Formula; Symmetry; System; Method; Result; observed
SrAl2O4; P21; -; DFT-r2SCAN; "a-axis length 5.168 Å; b lattice parameter 8.814 Å; unit cell dimension c 8.452 Å; ρ_calc 3.554 g/cc; mean nearest-neighbour (NN) spacing 1.861 Å; angle β between the conventional lattice vectors a and c 93.47 degrees"; a = 8.444, b = 8.822, c = 5.16 Å (298 K, powder diffraction, on the paper's own axes)
NaC; I41/acd; -; DFT-r2SCAN; "a-axis length 6.712 Å; unit cell dimension c 12.49 Å; ρ_calc 1.652 g/cc; mean nearest-neighbour (NN) spacing 1.925 Å; smallest separation between any sodium atom and another atom 2.595 Å"; a = 6.756, c = 12.688 Å (tetragonal), density = 1.575 g/cm³ (tetragonal)
WPt5; P4/mmm; under an applied pressure of 16 GPa; DFT-r2SCAN; "a-axis length 2.716 Å; unit cell dimension c 11.88 Å; ρ_calc 21.96 g/cc; mean nearest-neighbour (NN) spacing 2.713 Å; shortest Pt nearest-neighbour distance 2.710 Å; distance from platinum to the furthest atom in its first coordination sphere 2.811 Å"; -
C2H7N3O2; P-1; -; HSE06+D3; "a-axis length 4.266 Å; b lattice parameter 6.253 Å; unit cell dimension c 8.490 Å; ρ_calc 1.606 g/cc; mean nearest-neighbour (NN) spacing 1.125 Å; shortest N nearest-neighbour distance 1.029 Å"; a = 4.345, b = 6.295, c = 8.543 Å (single crystal, 293 K, single-crystal X-ray diffraction, on the paper's own axes)
ordered Mg0.6Cd0.2Hg0.2Se0.2Te0.8; Cm; -; DFT-PBEsol; "a-axis length 23.48 Å; b lattice parameter 4.527 Å; unit cell dimension c 6.317 Å; ρ_calc 5.008 g/cc; mean nearest-neighbour (NN) spacing 2.711 Å; angle β between the conventional lattice vectors a and c 105.6 degrees"; -
La2Pd2Ag; Cmmm; (001) in-plane biaxial strain of -3%; DFT-r2SCAN; "a-axis length 4.080 Å; b lattice parameter 14.52 Å; unit cell dimension c 4.016 Å; ρ_calc 8.352 g/cc; mean nearest-neighbour (NN) spacing 2.829 Å; shortest La nearest-neighbour distance 2.984 Å"; -
Sc7Ni2Te2; Imm2; -; DFT-PBEsol; "a-axis length 3.620 Å; b lattice parameter 14.26 Å; unit cell dimension c 8.856 Å; ρ_calc 4.992 g/cc; mean nearest-neighbour (NN) spacing 2.686 Å"; -
Mg2CoSn; P63/mmc; (0001) in-plane biaxial strain of +0.5%; DFT-r2SCAN; "a-axis length 4.412 Å; unit cell dimension c 8.610 Å; ρ_calc 5.177 g/cc; mean nearest-neighbour (NN) spacing 2.678 Å; shortest Mg nearest-neighbour distance 2.809 Å; distance from magnesium to the furthest atom in its first coordination sphere 2.993 Å"; -
CuNiO2; Pmmm; uniaxial strain ε = -1% along [010]; DFT-r2SCAN; "a-axis length 2.803 Å; b lattice parameter 2.842 Å; unit cell dimension c 15.23 Å; ρ_calc 6.335 g/cc; mean nearest-neighbour (NN) spacing 1.890 Å; shortest Ni nearest-neighbour distance 1.865 Å"; -
2H-TaS2; -; (0001) in-plane biaxial strain of -0.5%; r²SCAN+D3(BJ); "a-axis length 3.302 Å; unit cell dimension c 12.12 Å; ρ_calc 7.114 g/cc; mean nearest-neighbour (NN) spacing 2.461 Å; shortest S nearest-neighbour distance 2.461 Å; distance from sulfur to the furthest atom in its first coordination sphere 2.461 Å"; "unstrained TaS2 (2H, P63/mmc): a = 3.315 Å; unstrained TaS2 (hexagonal, P63/mmc): density = 6.86 g/cm³"
Ga2TeSe2; P1; (001) in-plane biaxial strain of +1.2%; DFT-r2SCAN; "a-axis length 6.982 Å; b lattice parameter 7.011 Å; unit cell dimension c 6.927 Å; ρ_calc 5.009 g/cc; mean nearest-neighbour (NN) spacing 2.438 Å; shortest Se nearest-neighbour distance 2.350 Å"; -
LiSn2Cl5; P1; +2% biaxial strain in the (001) plane; DFT-PBEsol; "a-axis length 5.650 Å; b lattice parameter 6.634 Å; unit cell dimension c 6.769 Å; ρ_calc 3.178 g/cc; mean nearest-neighbour (NN) spacing 2.550 Å; shortest Cl nearest-neighbour distance 2.428 Å"; -